DFT results

BaMo3Se3 (P63/m) by r²SCAN -> pressure dependence ∂ν_i/∂P of the highest-frequency vibration 1.8 cm-1/GPa, Grueneisen coefficient of the highest-lying vibrational mode 0.35, minimum of −∂ln ω_i/∂ln V over modes with ω_i ≥ 50 cm-1 0.35, incompressibility 56 GPa
half-Heusler MnNiSb (F4̄3m, No. 216) by r²SCAN -> pressure dependence ∂ν_i/∂P of the highest-frequency vibration 4.2 cm-1/GPa, Grueneisen coefficient of the highest-lying vibrational mode 2.00, minimum of −∂ln ω_i/∂ln V over modes with ω_i ≥ 50 cm-1 1.98, incompressibility 110 GPa
Rh2Si (Pnma) by r²SCAN -> pressure dependence ∂ν_i/∂P of the highest-frequency vibration 1.7 cm-1/GPa, Grueneisen coefficient of the highest-lying vibrational mode 1.08, minimum of −∂ln ω_i/∂ln V over modes with ω_i ≥ 50 cm-1 0.86, incompressibility 232 GPa
Cu₂O (I4₁/amd, No. 141) by r²SCAN -> pressure dependence ∂ν_i/∂P of the highest-frequency vibration 2.4 cm-1/GPa, Grueneisen coefficient of the highest-lying vibrational mode 0.22, minimum of −∂ln ω_i/∂ln V over modes with ω_i ≥ 50 cm-1 -4.2, incompressibility 60 GPa [lab value: Cu2O (cuprite, Pn-3m): bulk modulus 110 GPa (low-temperature limit)]
Sr2ZnRuO6 (C2/m) by r²SCAN -> pressure dependence ∂ν_i/∂P of the highest-frequency vibration 6.2 cm-1/GPa, Grueneisen coefficient of the highest-lying vibrational mode 1.22, minimum of −∂ln ω_i/∂ln V over modes with ω_i ≥ 50 cm-1 0.31, incompressibility 149 GPa
TiW (P2₁/m, No. 11) by r²SCAN -> pressure dependence ∂ν_i/∂P of the highest-frequency vibration 2.2 cm-1/GPa, Grueneisen coefficient of the highest-lying vibrational mode 1.68, minimum of −∂ln ω_i/∂ln V over modes with ω_i ≥ 50 cm-1 0.7, incompressibility 199 GPa
SnV₂O₆ (P3̄1m, No. 162) by r²SCAN (remark: In frozen waves, with the same functional and other k-points, the mode nearest to the one at 206 cm⁻¹ lies at 191, so that frequency is doubtful) -> pressure dependence ∂ν_i/∂P of the highest-frequency vibration 5.8 cm-1/GPa, Grueneisen coefficient of the highest-lying vibrational mode 1.75, minimum of −∂ln ω_i/∂ln V over modes with ω_i ≥ 50 cm-1 -0.29, incompressibility 224 GPa
Ba(OH)₂·H₂O (Pmc2₁, No. 26) by r2SCAN+rVV10 -> pressure dependence ∂ν_i/∂P of the highest-frequency vibration 4.7 cm-1/GPa, Grueneisen coefficient of the highest-lying vibrational mode 0.05, incompressibility 39 GPa
Ca₅Ag₃ (I4/mcm, No. 140) by r²SCAN -> pressure dependence ∂ν_i/∂P of the highest-frequency vibration 7.6 cm-1/GPa, Grueneisen coefficient of the highest-lying vibrational mode 1.27, minimum of −∂ln ω_i/∂ln V over modes with ω_i ≥ 50 cm-1 0.1, incompressibility 32 GPa
BaZn₂Al₂ (I4/mmm, No. 139) by r²SCAN -> pressure dependence ∂ν_i/∂P of the highest-frequency vibration 6.2 cm-1/GPa, Grueneisen coefficient of the highest-lying vibrational mode 1.50, minimum of −∂ln ω_i/∂ln V over modes with ω_i ≥ 50 cm-1 1.3, incompressibility 54 GPa
cubic Cu₃N by r²SCAN -> pressure dependence ∂ν_i/∂P of the highest-frequency vibration 9.2 cm-1/GPa, Grueneisen coefficient of the highest-lying vibrational mode 1.78, minimum of −∂ln ω_i/∂ln V over modes with ω_i ≥ 50 cm-1 0.0, incompressibility 129 GPa [lab value: bulk modulus 114 GPa (powder, synchrotron X-ray diffraction in a diamond anvil cell)]
MgFeIrO₆ (P3̄1c, No. 163) by r2SCAN+U -> pressure dependence ∂ν_i/∂P of the highest-frequency vibration 3.5 cm-1/GPa, Grueneisen coefficient of the highest-lying vibrational mode 0.78, minimum of −∂ln ω_i/∂ln V over modes with ω_i ≥ 50 cm-1 0.08, incompressibility 167 GPa
double perovskite Cs₂NaBiCl₆ by r2SCAN+rVV10 -> pressure dependence ∂ν_i/∂P of the highest-frequency vibration 14.5 cm-1/GPa, Grueneisen coefficient of the highest-lying vibrational mode 1.19, minimum of −∂ln ω_i/∂ln V over modes with ω_i ≥ 50 cm-1 0.1, incompressibility 24 GPa
Zr₃AlC₂ MAX phase (P6₃/mmc, No. 194) by r²SCAN -> pressure dependence ∂ν_i/∂P of the highest-frequency vibration 3.9 cm-1/GPa, Grueneisen coefficient of the highest-lying vibrational mode 0.98, minimum of −∂ln ω_i/∂ln V over modes with ω_i ≥ 50 cm-1 0.8, incompressibility 149 GPa
zinc-blende InAs by r2SCAN+rVV10 -> pressure dependence ∂ν_i/∂P of the highest-frequency vibration 4.7 cm-1/GPa, Grueneisen coefficient of the highest-lying vibrational mode 1.32, minimum of −∂ln ω_i/∂ln V over modes with ω_i ≥ 50 cm-1 1.32, incompressibility 60 GPa [lab value: bulk modulus 57.9 GPa (zincblende)]
VBe₁₂ (I4/mmm, No. 139) by r²SCAN -> pressure dependence ∂ν_i/∂P of the highest-frequency vibration 7.9 cm-1/GPa, Grueneisen coefficient of the highest-lying vibrational mode 1.19, minimum of −∂ln ω_i/∂ln V over modes with ω_i ≥ 50 cm-1 0.9, incompressibility 132 GPa
SrMoSiO₅ (C2/c, No. 15) by r2SCAN+U -> pressure dependence ∂ν_i/∂P of the highest-frequency vibration 3.5 cm-1/GPa, Grueneisen coefficient of the highest-lying vibrational mode 0.50, minimum of −∂ln ω_i/∂ln V over modes with ω_i ≥ 50 cm-1 -2.6, incompressibility 129 GPa
Ag₃PS₄ (P4̄3n, No. 218) by r²SCAN -> pressure dependence ∂ν_i/∂P of the highest-frequency vibration 5.5 cm-1/GPa, Grueneisen coefficient of the highest-lying vibrational mode 0.62, minimum of −∂ln ω_i/∂ln V over modes with ω_i ≥ 50 cm-1 0.55, incompressibility 59 GPa
Ca₃IrO₆ (R3̄, No. 148) by r²SCAN -> pressure dependence ∂ν_i/∂P of the highest-frequency vibration 5.7 cm-1/GPa, Grueneisen coefficient of the highest-lying vibrational mode 0.89, minimum of −∂ln ω_i/∂ln V over modes with ω_i ≥ 50 cm-1 -0.7, incompressibility 115 GPa
BiTi₈O₇ (Cmmm, No. 65) by r²SCAN -> pressure dependence ∂ν_i/∂P of the highest-frequency vibration 4.6 cm-1/GPa, Grueneisen coefficient of the highest-lying vibrational mode 1.33, incompressibility 164 GPa
LaSc3(BO3)4 (C2/c) by r²SCAN -> pressure dependence ∂ν_i/∂P of the highest-frequency vibration 5.9 cm-1/GPa, Grueneisen coefficient of the highest-lying vibrational mode 0.64, minimum of −∂ln ω_i/∂ln V over modes with ω_i ≥ 50 cm-1 -1.4, incompressibility 145 GPa
4Ha-NbSe₂ by r2SCAN+rVV10 -> pressure dependence ∂ν_i/∂P of the highest-frequency vibration 4.3 cm-1/GPa, Grueneisen coefficient of the highest-lying vibrational mode 0.49, minimum of −∂ln ω_i/∂ln V over modes with ω_i ≥ 50 cm-1 0.12, incompressibility 35 GPa [lab value: NbSe2 (P63/mmc): bulk modulus 41 GPa]
BaMnP2O7 (P-1) by r2SCAN+U -> pressure dependence ∂ν_i/∂P of the highest-frequency vibration -2.0 cm-1/GPa, Grueneisen coefficient of the highest-lying vibrational mode -0.09, minimum of −∂ln ω_i/∂ln V over modes with ω_i ≥ 50 cm-1 -2.2, incompressibility 52 GPa
La₂RhIn₈ (P4/mmm, No. 123) by r²SCAN -> pressure dependence ∂ν_i/∂P of the highest-frequency vibration 5.7 cm-1/GPa, Grueneisen coefficient of the highest-lying vibrational mode 2.13, minimum of −∂ln ω_i/∂ln V over modes with ω_i ≥ 50 cm-1 1.1, incompressibility 64 GPa
AgCrS₂ (R3m, No. 160) by r²SCAN -> pressure dependence ∂ν_i/∂P of the highest-frequency vibration 5.7 cm-1/GPa, Grueneisen coefficient of the highest-lying vibrational mode 1.22, minimum of −∂ln ω_i/∂ln V over modes with ω_i ≥ 50 cm-1 1.18, incompressibility 83 GPa
Ti3O3N2 (Cm) by r²SCAN -> pressure dependence ∂ν_i/∂P of the highest-frequency vibration 4.4 cm-1/GPa, Grueneisen coefficient of the highest-lying vibrational mode 1.15, minimum of −∂ln ω_i/∂ln V over modes with ω_i ≥ 50 cm-1 -1.5, incompressibility 203 GPa
Ca₃MoO₆ (R3̄, No. 148) by r²SCAN -> pressure dependence ∂ν_i/∂P of the highest-frequency vibration 5.4 cm-1/GPa, Grueneisen coefficient of the highest-lying vibrational mode 0.82, minimum of −∂ln ω_i/∂ln V over modes with ω_i ≥ 50 cm-1 -0.4, incompressibility 117 GPa
Y2HfO5 (Cmcm) by r²SCAN -> pressure dependence ∂ν_i/∂P of the highest-frequency vibration 6.0 cm-1/GPa, Grueneisen coefficient of the highest-lying vibrational mode 1.29, minimum of −∂ln ω_i/∂ln V over modes with ω_i ≥ 50 cm-1 -7.8, incompressibility 153 GPa
TaFeGe (Pnma, No. 62) by r²SCAN -> pressure dependence ∂ν_i/∂P of the highest-frequency vibration 2.8 cm-1/GPa, Grueneisen coefficient of the highest-lying vibrational mode 1.63, minimum of −∂ln ω_i/∂ln V over modes with ω_i ≥ 50 cm-1 0.4, incompressibility 184 GPa
Mg₂GeSiN₄ (Pmn2₁, No. 31) by r²SCAN -> pressure dependence ∂ν_i/∂P of the highest-frequency vibration 4.9 cm-1/GPa, Grueneisen coefficient of the highest-lying vibrational mode 0.98, minimum of −∂ln ω_i/∂ln V over modes with ω_i ≥ 50 cm-1 -0.5, incompressibility 174 GPa
Mg₂Mn(PO₄)₂ (P2₁/c, No. 14) by r2SCAN+U -> pressure dependence ∂ν_i/∂P of the highest-frequency vibration 5.6 cm-1/GPa, Grueneisen coefficient of the highest-lying vibrational mode 0.36, minimum of −∂ln ω_i/∂ln V over modes with ω_i ≥ 50 cm-1 -1.5, incompressibility 72 GPa
TaNiP (Pnma, No. 62) by r²SCAN -> pressure dependence ∂ν_i/∂P of the highest-frequency vibration 2.7 cm-1/GPa, Grueneisen coefficient of the highest-lying vibrational mode 1.56, minimum of −∂ln ω_i/∂ln V over modes with ω_i ≥ 50 cm-1 1.5, incompressibility 247 GPa